Computed values

compound; space group; system; observed; theory; theoretical smallest direct gap [eV]
cubic CsGeI3; Pm-3m; on the lattice of RbGeI3; unstrained CsGeI3 (R3m): band gap 1.63 eV; r2SCAN; 0.500
ordered GaP₀.₈As₀.₂; R3m; -; GaP0.8As0.2 (alloy, F-43m): smallest direct gap 2.44 eV (polycrystal, 1e+17 carriers per cm³, 300 K, electroreflectance); PBE; 1.101
Al₃ScO₆; Cm; -; -; PBEsol; 4.365
Li3Bi; P63/mmc; -1.6% uniaxial strain along [0001]; -; PBE0; 2.189
B3Al2Sb5; I-4m2; +1% biaxial strain in the (001) plane, other dimensions held; -; optB88-vdW; 0.202
ordered Si₀.₅Ge₀.₅; P3̄m1; -; -; GW (G0W0@PBE); 1.258
marcasite-type RuSb₂; Pnnm; +1.5% biaxial strain in the (100) plane; unstrained RuSb2 (orthorhombic marcasite-type, Pnnm): smallest direct gap 0.79 eV (single crystal, along c, infrared reflectivity); HSE06; 1.234
beta-Ge₃N₄; P6₃/m; -; -; HSE06@PBE; 3.272
SnGe₂SeTe₂; P3m1; -; -; GLLB-SC; 0.592
HfZnNa₂O₄; C2/m; +1.2% shear strain between [010] and [100]; -; PBE; 3.253
fluorite-type SiO₂; Fm3̄m; -; SiO2 (P42/mnm): optical gap 8.75 eV (single crystal, 290 K, optical absorption threshold); PBEsol; 1.893
RuSe₂; Pnnm; -; -; PBEsol; 1.096
Si₂CGe; I4̄2d; +0.75% biaxial strain in the (100) plane; -; PBE0@PBE; 1.700
zircon ThGeO₄; -; -3% uniaxial strain along [100]; -; PBEsol; 3.941
ordered In₀.₂₅Ga₀.₇₅Se; P3m1; -1.5% biaxial strain in the (0001) plane; -; HSE06@PBE; 1.593
ordered Ge₀.₅Si₀.₅S₂; I4̄; -; -; HSE06; 3.702
SnMgS₂; P4mm; -; -; MS2; 1.383
WO₃; Cmcm; -2% uniaxial strain along [100]; unstrained WO3 (P21/c): smallest direct gap 3.5 eV (direct optical gap, photoelectrochemical); r2SCAN; 1.720
orthorhombic perovskite TiBaO₃; -; +2.4% biaxial strain in the (100) plane, other dimensions held; unstrained TiBaO3 (tetragonal, P4mm): smallest direct gap 3.13 eV (single crystal, 298 K, from k^2 extrapolation, optical absorption edge); GW (G0W0@PBEsol); 4.987
GeSi₂O₆; C222; -; -; HSE06@PBE; 6.398
ordered Mg₀.₂Zn₀.₈O; C2/m; +0.75% uniaxial strain along [001]; Mg0.2Zn0.8O (alloy, Fm-3m): smallest direct gap 4.73 eV (film, abstract says band gap); r2SCAN+D4; 2.437
SnHfS₄; Imma; -; -; PBEsol; 0.326
SnSSe; P3m1; -; -; PBEsol; 0.819
ordered Hf₀.₂₅Zr₀.₇₅O₂; I4̄2m; +1.5% biaxial strain in the (110) plane; -; PBE0; 6.639
CeTh₂O₆; Immm; -0.8% uniaxial strain along [001]; -; r2SCANh; 3.088
InGa3Se2S2; P3m1; at 1 GPa; -; PBE+D4; 0.941
NbTaLi₂O₆; C2; +2% biaxial strain in the (100) plane; -; LDA; 3.817
Ti₂CaSrO₆; I4̄2m; +1.6% biaxial strain in the (001) plane, other dimensions held; -; PBEsol; 2.089
K3Ta2NbO9; P4/mmm; +2% biaxial strain in the (110) plane, other dimensions held; -; HSE06@PBE; 3.997
Ga₅In₃Te₃Se₅; P3m1; -; -; HSEsol; 0.517
Sr2NBr; R-3m; on the lattice of Sr2NCl; -; HSE06@PBE; 2.964
ScSb₃SeTe₅; Cm; -; -; LDA; 0.505